CdSb$_2$S$_4$ [C2/m, no. 12]
functional: DD-RSH-CAM with spin-orbit coupling
calculated E$_g$: 2.09 eV

Ni$_2$HfGe [Fm$\bar{3}$m, no. 225], (211) slab, spin polarization neglected
functional: r²SCAN
work function Φ: 4.28 eV

Nb$_2$WB$_2$ [P4/mbm, no. 127]
functional: r²SCAN
E$_f$: -0.69 eV per atom

RbNdSe2 [R-3m]
functional: r2SCAN+rVV10
cell volume per atom: 32.2 A^3/atom
experiment: volume 31.93 Å³/atom (153 K, diffraction)

TaPd2Cu [Pmmn], (001) surface
functional: r²SCAN
r²SCAN ΔE$_{ads}$(H): -0.38 eV
OH adsorption energy using the regularized-restored SCAN (r²SCAN) functional: -1.097 eV
ΔE(H*) − ΔE(OH*) computed with r2SCAN: 0.72 eV

ScMo2O6 [P21/c]
functional: HSE06
magnetic moment per atom: 0.00 μB per atom

Ba3Si2As4 [C2/c]
functional: a search for surface states (r2SCAN)
calculated in-gap extent of unoccupied surface states below the bulk CBM: 0.00 eV
calculated energy by which filled surface states extend into the bandgap: 0.00 eV
calculated part of the energy gap E$_g$ taken up by surface states: 0.00 eV

Sr2MnTeO6 [P21/c]
functional: HSE06
cell volume per atom: 13.0 A^3/atom

Ca$_{24}$Ru$_5$VO$_{36}$ [P$\bar{3}$, no. 147]
functional: r²SCAN
incompressibility: 120 GPa

La$_{28}$Pd$_{11}$As [Cm, no. 8]
functional: r²SCAN
cell volume per atom: 31.0 A^3/atom

Nb3C2 [R-3m], neutral C vacancy, C-rich
functional: r²SCAN
formation energy E$_f$: 1.32 eV

MgCd$_3$Se$_4$ [Pmn2$_1$, no. 31]
functional: r2SCAN+rVV10
incompressibility: 53 GPa

Sc2Co2Al [Immm]
functional: r²SCAN
elongation ratio of the Wulff shape: 1.04
flatness of the Wulff construction: 1.22
fraction of the Wulff shape covered by the predominant {hkl} family: 42 %
area-weighted mean surface energy from the Wulff construction: 1.699 J/m²
formation energy at a particle size of 5 nm: -0.156 eV per atom
equilibrium morphology sphericity: 0.95

LiY5Mo2O12 [Cm]
functional: r2SCAN+U
maximum local moment m$_{max}$: 1.00 μ_B
magnetisation μ$_{0M}$: 0.00 T
energy gain of the FM state over the most stable alternative spin configuration: -93 meV per magnetic atom

CrB-type niobium monoboride, (010) slab
functional: RPA, on RPBE's structures
adsorption energy of CO in the random phase approximation: -3.11 eV

YBi$_2$O$_4$Cl [P4/mmm, no. 123], (001) slab
functional: r²SCAN
E$_{surf}$: 0.38 J/m²

CsNaS [P4/nmm, no. 129]
functional: r²SCAN
E$_f$: -1.29 eV per atom

Ti$_2$NbPd [P4/mmm, no. 123]
functional: r2SCAN+rVV10
calculated density: 7.55 g/cm^3
energy relative to competing phases: 16 meV atom⁻¹
E$_{coh}$: 5.59 eV per atom
DOS at the Fermi level: 0.77 per eV per atom

Ca8HfTi7O24 [I4/m], (100) surface
functional: r²SCAN
E$_{surf}$: 1.34 J/m²

EuH [Fm$\bar{3}$m, no. 225], (100) slab
functional: r²SCAN
non-dissociative H$_2$ adsorption energy with the r2SCAN functional: -0.12 eV

Na$_6$MgTi$_3$Si$_2$O$_8$(PO$_4$)$_4$ [P1, no. 1]
functional: G0W0 from r2SCAN, before the exciton
calculated fundamental gap from G0W0 without electron–hole interaction: 5.64 eV

SmBi$_2$O$_4$Br [P4/mmm, no. 123]
functional: HSE06
remark: 4f levels left out
calculated smallest direct gap: 2.82 eV

Mg$_8$Al$_8$PO$_8$N$_7$ [P1, no. 1]
functional: HSE06
E$_f$: -1.98 eV per atom

Ba$_2$MgO$_3$ [Immm, no. 71]
functional: r²SCAN
self-trapped hole (STH) binding energy: 0.61 eV
STH level depth: 1.65 eV